First-principles data

## orthorhombic Ca3 Ir6 Lu2 Y1 (space group Cmmm, orthorhombic)
HSE12 results
near-Fermi-level density of states (DOS, window half-width ≈ 0.4 eV): 0.287 states/eV per atom

## monoclinic Ga1 I4 Na1 Rb2 (space group P2/m, monoclinic), at 4 GPa
DFT (r2SCAN) results
first-shell I bond distance (max.): 3.467 Å
dilatation ΔV/V: -16.96 %

## tetragonal Ag1 Ga1 Ge1 Se4 (space group I-4, tetragonal), -1.2% uniaxial strain along [100]
hybrid DFT (HSE06) results
computed minimum direct energy gap: 2.199 eV
ΔE vs. the undeformed cell: 0.376 meV/atom
uniaxial stress (tension positive): -0.391 GPa
experiment: unstrained Ag0.5Ga0.5Ge0.5Se2 (alloy, I-42d): band gap 1.85 eV (optical absorption)

## KAlO2 (space group P63/mmc)
SCAN+rVV10 results
formation energy: -2.74 eV atom⁻¹
experiment: KAlO2 (Pbca): formation enthalpy -1141 kJ/mol (298 K)

## rhombohedral As1 Cd1 Se1 Tl1 (space group R3m, rhombohedral)
DFT (LDA) results
elastic stiffness constant C44: 15.25 GPa
polycrystalline Poisson's ratio ν (Hill average): 0.350
longitudinal wave velocity of the polycrystalline aggregate: 3.381 km s⁻¹
polycrystalline transverse sound velocity: 1.624 km s⁻¹
elastic Debye temperature θD: 177.3 K

## tetragonal K2 Se4 Ta1 Tl1 (space group I-42m, tetragonal)
DFT (LDA) results
remark: doubtful: it includes the strain energy of another functional's geometry
formation energy: -0.85 eV atom⁻¹

## alpha-CdSO4 (space group Pmn21), at 2 GPa
hybrid DFT (HSE06) results
computed minimum direct energy gap: 5.697 eV

## trigonal Co1 Cu1 In3 (space group P3m1, trigonal)
SevenNet-0 (machine-learned potential) results
softest optical mode frequency at q = 0 (negative if unstable): 73.23 cm^-1

## trigonal ordered Mg0.5Hg0.5S (space group P3m1, trigonal)
PET-OMAD-S (machine-learned potential) results
remark: without LO-TO splitting
maximum zone-center phonon frequency (no LO-TO splitting): 347 cm^-1

## D1a MoNi4
hybrid DFT (HSE06) results
mean atomic volume: 11.2 Å^3/atom
experiment: volume 11.66 Å³/atom (diffraction)

## hexagonal Ni3 Si2 Zn1 (space group P6/mmm, hexagonal)
AM05 results
mean atomic volume: 12.8 Å^3/atom

## rhombohedral Cd2 O6 Sb1 Y1 (space group R3, rhombohedral)
hybrid DFT (HSE06) results
computed band gap: 3.54 eV